Simulation summary

Experimentally, Mg (P63/mmc) has a volume of 23.79 Å³/atom (diffraction). When α-Mg is calculated with GGA-PBE, the V/N is 23.6 Å3/atom.
When D022 TiAl3 (I4/mmm) (+1% uniaxial strain along [110]) is calculated with GGA-PBE, the V/N is 16.1 Å3/atom.
Experimentally, NbB2 (P6/mmm) has a Young's modulus of 637 GPa (298 K). We ran GGA-PBEsol on AlB2-type NbB2 (P6/mmm) and found that its density of states N(E) averaged over approximately E_F ± 0.2 eV is 0.330 states/eV per atom, its average v_F is 8.351 10⁵ m/s, its isotropic shear modulus μ (Hill approximation) is 217.6 GPa, its E_Hill is 526.7 GPa, its elastic constant C11 is 617.2 GPa and its elastic constant C12 is 124.8 GPa.
When YN (Fm-3m) (on the lattice of ScN) is calculated with GGA-PBEsol (remark: doubtful), the density of states N(E) averaged over approximately E_F ± 0.2 eV is 0.049 states/eV per atom.